{"formula": "Hf3TiS8", "sg": "P-4m2", "xc": "WC", "directionally averaged hole effective mass (harmonic mean) [m₀]": 0.282}
{"formula": "SmSI-type hafnium chloronitride", "xc": "optB88-vdW", "cell volume per atom [Å³/atom]": 17}
{"formula": "orthorhombic Co1 In1 Ni1 Zr2", "sg": "Cmmm, No. 65", "case": "(001)-plane biaxial strain: -1.5%", "xc": "DFT (PBEsol)", "D(E) averaged from about 0.2 eV below to about 0.2 eV above EF [states/eV per atom]": 0.782, "strain energy per atom [meV atom⁻¹]": 4.953, "average in-plane stress (σxx + σyy)/2 (tensile > 0) [GPa]": -2.943}
{"formula": "trigonal Mg1 O4 Zn3", "sg": "P3m1, No. 156", "case": "under uniaxial strain of +4.5% in the [0001] direction", "xc": "DFT (PBE)", "calculated energy gap [eV]": 1.1, "experiment": "Mg0.25Zn0.75O (alloy, wurtzite, P63mc): band gap 3.8 eV (film, 300 K, optical absorption)"}
{"formula": "orthorhombic La1 N1 Se2 Ti1", "sg": "I212121, No. 24", "xc": "MACE-MPA-0 (machine-learned potential)", "remark": "without LO-TO splitting", "highest Γ-point phonon frequency [1/cm]": 627}
{"formula": "rhombohedral Al1 O6 V3", "sg": "R3, No. 146", "case": "under uniaxial strain of +1.2% in the [0001] direction", "xc": "DFT (PBE)", "mean ε_trans [%]": -0.380}
{"formula": "monoclinic As1 F1 P1 Sb2", "sg": "C2/m, No. 12", "case": "(001)-plane biaxial strain: -2%", "xc": "PBE+D3(BJ)", "a [Å]": 10.68, "lattice parameter b [Å]": 3.839, "c-axis length [Å]": 11.39, "theoretical density [g/cm3]": 5.779, "mean NN distance [Å]": 2.373, "shortest center-to-vertex distance in the As coordination polyhedron [Å]": 2.459}
{"formula": "rhombohedral N8 Si5 Ti1", "sg": "R-3m, No. 166", "xc": "DFT (PBE)", "theoretical density [g/cm3]": 3.985, "mean NN distance [Å]": 1.835, "a [Å]": 5.617, "c-axis length [Å]": 13.74, "Ti-site bond length averaged over the 6 nearest neighbours [Å]": 2.006}
{"formula": "Ta2Nb3C2N3", "sg": "Amm2", "xc": "MACE-MPA-0 (machine-learned potential)", "bulk modulus B0 [GPa]": 332}
{"formula": "tetragonal Al1 In2 P2 Sb1", "sg": "I4mm, No. 107", "xc": "DFT (LDA)", "ΔEf [eV/atom]": 0.0}
{"formula": "orthorhombic Au1 I1 Te2", "sg": "Pmma, No. 51", "case": "(001)-plane biaxial strain: +2.4%", "xc": "DFT (PBEsol)", "strain energy per atom [meV atom⁻¹]": 6.741, "average in-plane stress (σxx + σyy)/2 (tensile > 0) [GPa]": 1.499}
{"formula": "rhombohedral Ba1 Pb3 S2 Se2", "sg": "R-3m, No. 166", "xc": "DFT (PBEsol)", "remark": "doubtful", "directionally averaged hole effective mass (harmonic mean) [m₀]": 0.323}